Simulation summary

According to PBE+D3, 1T-tin disulfide (under biaxial strain of +2% in the (0001) plane, other dimensions fixed) (remark: doubtful) has an electron band mass of 0.41 mₑ.
According to vdW-DF-cx, 3C-SiC (F-43m) has a volume per atom of 10.6 Å3/atom. As measured, SiC (F-43m) has a volume of 10.35 Å³/atom (diffraction).
At the PBEsol level, zinc-blende aluminum phosphide (uniaxial strain ∥ [001]: +2%, transverse dimensions constant) shows a ⟨d_NN⟩ of 2.385 Å, a shortest Al nearest-neighbour distance of 2.385 Å and a maximum distance from Al to its first-shell neighbors of 2.385 Å.
According to HSE06@PBE, zinc-blende GaAs (F-43m) (+2.4% uniaxial strain along [110], other dimensions held) has a theoretical min. direct gap of 0.953 eV. Experimentally, unstrained GaAs (zincblende, F-43m) has a band gap of 1.43 eV.
According to LDA, Hg4 S3 Te1 (P-43m) has a bulk elastic modulus of 61 GPa.
According to PBEsol, AlN (aluminum nitride) (under biaxial strain of +4.5% in the (0001) plane) has a strain component in the direction normal to (0001) of -3.211 %.
At the PET-OMAD-S (machine-learned potential) level, B3 beryllium selenide shows a bulk elastic modulus of 76 GPa. Experimentally, it has a bulk modulus of 92 GPa (zincblende).
At the LDA level, As2 B3 Sb1 (I-4m2) shows a ΔH_f of 0.15 eV atom⁻¹.
At the PBE level, rock-salt TiN (Fm-3m) (+1.2% uniaxial strain along [001]) shows a (ρλ)_ab of 6.023 10⁻¹⁶ Ω m², a product of resistivity and electron mean free path along the c direction of 6.115 10⁻¹⁶ Ω m², an energy relative to the unstrained structure of 2.252 meV/atom and a tension-positive uniaxial stress of 6.249 GPa.
According to PBEsol, Ruddlesden-Popper barium orthostannate (uniaxial strain ∥ [001]: +1.6%, transverse dimensions constant) has a ⟨d_NN⟩ of 2.243 Å, a shortest Sn nearest-neighbour distance of 2.077 Å and a maximum distance from Sn to its first-shell neighbors of 2.088 Å.
At the PBEsol level, Cs2PbCl6 (cesium hexachloroplumbate(IV)) (Fm-3m) (under biaxial strain of -1.2% in the (001) plane) (remark: without LO-TO splitting) shows a top zone-centre optical mode of 264 cm^-1.
At the PBE level, HfMoSi (P3m1) shows a mean density of states in a window of roughly ±0.2 eV centred on E_F of 0.519 states/eV per atom and an average Fermi velocity of 4.185 10⁵ m/s.
At the vdW-DF-cx level, Al2 Ga1 In1 N4 (P-42m) shows a hole effective mass (harmonic mean over directions) of 0.468 mₑ.
At the PBEsol level, C1 N1 Nb1 V1 (P3m1) (at the lattice parameters of HfNbCN) shows a mean density of states in a window of roughly ±0.2 eV centred on E_F of 0.667 states/eV per atom, an average Fermi velocity of 3.004 10⁵ m/s, a polarization-averaged intraband plasma energy of 4.136 eV, a free-carrier plasma energy in the ab plane of 4.017 eV, a free-carrier plasma energy in the c direction of 4.362 eV and a ⟨ρλ⟩ (orientational average) of 9.725 10⁻¹⁶ Ω m².
At the LDA level, C15 LuRh2 shows a volume per atom of 16.3 Å3/atom. In the lab, LuRh2 (Fd-3m) shows a volume of 16.99 Å³/atom (diffraction).
At the PBE level, Na4HF3 (Pm-3m) shows a volume per atom of 13.3 Å3/atom.